MACE-MPA-0 (machine-learned potential) predicts that LuHf2TaO8 [I-4] (remark: without LO-TO splitting) has an ω_max(Γ) of 783 1/cm.
DFT (LDA) gives KAsTe2 [P4/mbm] a computed band-gap energy of 0.0 eV.
HSE06@PBE predicts that a sheet of Hf2TeSeS2 (+1% biaxial strain in its plane) has a valence band maximum below the vacuum level of 6.1 eV.
DFT (PBEsol) gives MgInAlO4 [Imma] (+2% uniaxial strain along [001]) a volume per atom of 11 A^3/atom.
SevenNet-0 (machine-learned potential) gives PtCuAl2 [P3m1] a softest optical mode frequency at q = 0 (negative if unstable) of 61.71 1/cm.
Measurements on Cs2CdSe2O6 (R-3m) find a volume of 18.52 Å³/atom (298 K, diffraction). DFT (LDA) gives Cs2CdSe2O6 [R-3m] a volume per atom of 18 A^3/atom.
DFT (PBEsol) gives Ga2CS [P3m1] (+2.4% biaxial strain in the (10-10) plane) (remark: doubtful) a volume per atom of 17 A^3/atom.
DFT (LDA) gives Cd8Se3Te5 [Pm] (Pm ordered phase, 33% dissimilar pairs) a volume per atom of 31 A^3/atom.
Experiment gives VN (Fm-3m) at ambient pressure a volume of 8.77 Å³/atom (diffraction). PET-OMAD-S (machine-learned potential) gives vanadium mononitride [Fm-3m] (pressure: 9 GPa) a volume per atom of 8 A^3/atom.
MACE-MPA-0 (machine-learned potential) gives TmLa [P-6m2] ([1-100]–[11-20] shear strain: +2.25%) a strain energy per atom of 0.658 meV per atom and a shear stress τ of 0.278 GPa.
PBE+D3(BJ) predicts that bismuth selenoiodide [Pnma] (under uniaxial strain of +1.6% in the [010] direction, other dimensions fixed) has a ⟨dNN⟩ of 2.915 Å, a shortest Bi–neighbor distance in the first coordination shell of 2.749 Å and a longest Bi–X distance (X = first-shell neighbor) of 2.874 Å.
PBE+D3 predicts that Sn2GeSi3N8 [Pm] (-3.6% [001] uniaxial strain) has an orientationally averaged effective hole mass (harmonic average) of 1.551 mₑ.
DFT (PBE) gives zinc metastannate [R3c] (+3% biaxial strain parallel to (0001), zero out-of-plane strain) (remark: doubtful) an orientationally averaged electronic relative permittivity εr,∞ of 5.718 and a n∞ (orientational average) of 2.391.
hybrid DFT (HSE06) predicts that a nanosheet of MoSeTe (remark: doubtful: the gap is so narrow that the bands may be crossed or inverted) has a computed band-gap energy of 0.1 eV.
DFT (PBEsol) predicts that HfTaV4 [R-3m] ((11-20)-plane biaxial strain: -4.5%) (remark: doubtful) has a D(E) averaged from about 0.4 eV below to about 0.4 eV above EF of 1.308 states/eV per atom.
Experimentally, MgZnO2 (alloy, P63mc) has a band gap of 4.5 eV (film). GW (G₀W₀@PBE) predicts that MgZnO2 [P3m1] ((0001)-plane biaxial strain: -4.5%) has a computed lowest direct bandgap of 3.545 eV.
DFT (LDA) predicts that PbSnSSe [Pmm2] ((001)-plane biaxial strain: -2.25%) has a volume per atom of 25 A^3/atom.
WC gives titanium(IV) sulfide [P-3m1] (+0.75% [11-20] uniaxial strain) (remark: doubtful) a D(E) averaged from about 0.2 eV below to about 0.2 eV above EF of 0.189 states/eV per atom.
hybrid DFT (HSE06) gives a nanosheet of nickel dichloride a valence band maximum below the vacuum level of 8.0 eV.
optB88-vdW gives AlB7P8 [Imm2] (pressure: 1.5 GPa) a computed band-gap energy of 0.0 eV.
DFT (r2SCAN) predicts that tungsten trisulphide [Pm-3m] (remark: doubtful: it includes the strain energy of another functional's geometry) has an E − E(P6/mmm) of 47.91 meV per atom.
SevenNet-0 (machine-learned potential) gives As3N5 [Imm2] (+2.4% biaxial strain in the (100) plane, other dimensions held) a strain energy per atom of 5.863 meV per atom and a mean in-plane stress σ∥ (positive = tensile) of 3.211 GPa.
PBE+U gives MgTi2CrO6 [P1] a net magnetic moment μ of 0.0 μB per atom.
PET-OMat-S (machine-learned potential) predicts that LiSbSe2 [Cmme] has an E_f of -0.6 eV per atom.